DFT results

## Y2Pt2O7 in Fd-3m
r2SCAN results
volume: 12.0 Å³ per atom

## calcium magnesium arsenide (CaMg2As2) in P-3m1
r2SCAN results
volume: 23.3 Å³ per atom
experiment: volume 23.26 Å³/atom (diffraction)